| Formula | Symmetry | System | experimental value | Functional | Remark | Result |
|---|---|---|---|---|---|---|
| rock-salt scandium monoselenide | - | under uniaxial strain of +1.6% in the [111] direction | - | WC | without LO-TO splitting | maximum zone-center phonon frequency (no LO-TO splitting) 239 cm^-1 |
| ZnSnO2 | P4mm | - | - | DFT-LDA | doubtful | CBM effective mass 0.49 m₀ |
| MoNbO5 | Amm2 | (001) biaxial strain, ε = -2.4% | - | PET-OMat-S (machine-learned potential) | - | strain energy 19.41 meV/atom; avg. in-plane stress (+ = tension) -9.545 GPa |
| tetragonal perovskite SRO | I4/mcm | under an applied pressure of 5 GPa | SrRuO3 (Pnma) at ambient pressure: ordered moment = 1.4 μB (for Ru, neutron powder diffraction) | GGA-PBE | doubtful: the run may have ended in a false, metastable or unconverged electronic or spin state | D(EF) 1.241 states/eV per atom; maximum atom-resolved spin moment 0.000 μ_B |
| half-Heusler FeTaSb | F-43m | - | band gap = 0.53 eV (room-temperature FTIR reflectance) | GW (G0W0@LDA) | - | calculated band gap 0.8 eV |
| ordered In0.5Ga0.5P0.5Sb0.5 | R3m | using the InGaAsSb cell parameters | - | HSE | - | calculated Eg (direct) 0.433 eV |
| Nb2TiTaO8 | Cm | - | - | GGA-PBEsol | - | E_f -2.7 eV/atom |
| Mn2BaF8 | I422 | - | - | PBE+U | - | maximum atom-resolved spin moment 3.840 μ_B |
| gallium antimonide (GaSb) | R-3m | - | - | DFT-LDA | - | mean density of states in a window of roughly ±0.2 eV centred on EF 0.515 states/eV per atom; average vF 12.60 10⁵ m/s |
| VYSe4 | P-6m2 | - | - | PBE+D3(BJ) | - | ρ 5.527 g cm⁻³; mean nearest-neighbor separation 2.675 angstrom; unit cell dimension a 3.518 angstrom; cell length c 12.78 angstrom; average Y-site bond length (6 nearest neighbors) 2.804 angstrom |
| Au4Co | P-1 | - | - | PET-OMat-S (machine-learned potential) | - | E_f 0.1 eV/atom |
| ordered In0.5Al0.5P | P-4m2 | under uniaxial strain of -1% in the [001] direction | - | GLLB-SC | - | CBM effective mass 0.33 m₀ |
| α-tungsten monoboride | - | under uniaxial strain of -2% in the [110] direction | unstrained WB (I41/amd): volume = 10.27 Å³/atom (diffraction) | GGA-PBEsol | - | cell volume per atom 10 Å^3/atom |
| ordered MoS0.25Se0.25Te1.5 | Pm | - | - | rev-vdW-DF2 | - | d_min(S–first shell) 2.416 angstrom; first-shell S bond distance (max.) 2.441 angstrom |
| Pb2TiBeSr | P4/nmm | +1.5% (001) biaxial strain, out-of-plane dimension fixed | - | GGA-PBEsol | - | spin polarisation of the electronic states near the Fermi level -7.11 % |
| BiTeCl | P63mc | +1.6% biaxial strain in the (0001) plane, other dimensions held | - | PBE+D3(BJ) | without LO-TO splitting | maximum zone-center phonon frequency (no LO-TO splitting) 186 cm^-1 |
| InAuB2C2 | P-3m1 | under an applied pressure of 3 GPa | - | GGA-PBEsol | - | mean density of states in a window of roughly ±0.2 eV centred on EF 0.199 states/eV per atom |
| Sn5Ge | F222 | - | - | GGA-PBE | - | calculated band gap 0.0 eV |
| Pb2RbPBr2 | P-6m2 | +2% (0001) biaxial strain, out-of-plane dimension fixed | - | GGA-PBE | - | strain energy 4.578 meV/atom; avg. in-plane stress (+ = tension) 1.088 GPa |
| 1T-titanium diselenide | P-3m1 | (0001) biaxial strain, ε = -1.5% | unstrained TiSe2 (P-3m1): volume = 21.60 Å³/atom (diffraction) | PBE+D3(BJ) | - | cell volume per atom 20 Å^3/atom |
| SnIn2Cd3O8 | Cm | (010) biaxial strain, ε = +0.8% | - | SevenNet-l3i5+D3(BJ) (machine-learned potential) | - | cell volume per atom 15 Å^3/atom |
| ZrSiC2 | R3m | - | - | PET-OMat-S (machine-learned potential) | - | cell volume per atom 14 Å^3/atom |
| InAlO3 | R3m | -3% biaxial strain in the (11-20) plane | - | GGA-PBEsol | doubtful | first-shell Al bond distance (max.) 1.888 angstrom |
| Mn3Rh3Sn2 | P4mm | - | - | GGA-PBEsol | - | E_f -0.1 eV/atom |